First-principles data

rock salt ScS, [110] axis strained uniaxially by +2.4% / LDA / volume per atom 16.7 Å^3/atom; vs experimental value: unstrained ScS (Fm-3m): volume = 17.23 Å³/atom (diffraction)
Ca2Cu2SbAs [Imma] / SevenNet-l3i5 (machine-learned potential) / volume per atom 21.6 Å^3/atom
SnGeN2 [P6_3/mmc] / LDA / volume per atom 13.1 Å^3/atom
SrZn2AlGe [Fmm2] / HSE / volume per atom 20.7 Å^3/atom
In2Al5P3As4 [R3m] / GGA-PBEsol / volume per atom 23.2 Å^3/atom
chalcopyrite LiGaSe2 / HISS / volume per atom 23.0 Å^3/atom; vs experimental value: LiGaSe2 (Pna21): volume = 22.98 Å³/atom (diffraction)
NaYW2O8 [I-4] / r2SCAN0 / volume per atom 12.4 Å^3/atom
Ni2CuSn [P4/mmm] / HSE / volume per atom 13.0 Å^3/atom; vs experimental value: Ni2CuSn (Fm-3m): volume = 13.05 Å³/atom (diffraction)
SrCo2Al9 [P6/mmm] / r²SCAN / volume per atom 17.3 Å^3/atom
RbHS [I4/m] / r2SCAN+D3(BJ) / volume per atom 22.1 Å^3/atom
wurtzite MgTe / AM05 / volume per atom 34.5 Å^3/atom; vs experimental value: volume = 33.00 Å³/atom (diffraction)
ScO2 [P-1], [001] axis strained uniaxially by +3% / GGA-PBEsol / volume per atom 10.9 Å^3/atom
LaPdMnGe2 [I-4m2], under an applied pressure of 10 GPa / r²SCAN / volume per atom 18.0 Å^3/atom
AgNiTe2 [R-3m] / SevenNet-l3i5 (machine-learned potential) / volume per atom 22.5 Å^3/atom
NiAs-type IrSb, [1-100] axis strained uniaxially by +3.6% / MACE-MPA-0 (machine-learned potential) / volume per atom 20.0 Å^3/atom
Ti4Zn [I4/mmm], (100)-plane biaxial strain: -2.4% / AM05 / volume per atom 15.6 Å^3/atom
AuB [I4/mmm] / rev-vdW-DF2 / volume per atom 14.4 Å^3/atom
TiVMoRuN2 [C2] / r²SCAN / volume per atom 11.3 Å^3/atom
InGaAl2N4 [C2/m], at 4 GPa / r²SCAN / volume per atom 9.5 Å^3/atom
CuGaCl4 [I-4] / HSEsol / volume per atom 25.2 Å^3/atom; vs experimental value: CuGaCl4 (P-42c): volume = 24.90 Å³/atom (288 K, diffraction)
Ga2O3 [Ia-3], at 6 GPa / PET-OMat-S (machine-learned potential) / volume per atom 10.1 Å^3/atom; vs experimental value: Ga2O3 (C2/m) at ambient pressure: volume = 10.44 Å³/atom (273 K, diffraction)
Ga3PAsSb [Cm] / SOGGA / volume per atom 23.4 Å^3/atom
Cd5OS4 [I-4m2] / r²SCAN / volume per atom 23.1 Å^3/atom
WZ AlAs / GGA-PBEsol / volume per atom 22.9 Å^3/atom; vs experimental value: AlAs (F-43m): volume = 22.67 Å³/atom (diffraction)
Sn4SiS4Se6 [P3m1] / PET-OMAD-S+D3(BJ) (machine-learned potential) / volume per atom 21.7 Å^3/atom
K3VO4 [Imm2] / HSE / volume per atom 19.9 Å^3/atom; vs experimental value: K3VO4 (I-42m): volume = 17.82 Å³/atom (diffraction)
IrPt5 [P2/m] / r²SCAN / volume per atom 15.1 Å^3/atom
ZrNb4 [R-3m] / PET-OMAD-S (machine-learned potential) / volume per atom 18.2 Å^3/atom
Ba3Pd3Zn3GaSi2 [Cm] / GGA-PBEsol / volume per atom 23.1 Å^3/atom
La2NiC2 [I4/mmm] / TM / volume per atom 18.3 Å^3/atom
ZnInSn [P4/nmm] / HSE (remark: doubtful: it relaxed to a cell whose proportions differ from the given one's by over 8%) / volume per atom 24.3 Å^3/atom
CsCl-type RuAl, (110)-plane biaxial strain: -0.75% / vdW-DF3-opt2 / volume per atom 13.2 Å^3/atom; vs experimental value: unstrained RuAl (Pm-3m): volume = 13.39 Å³/atom (diffraction)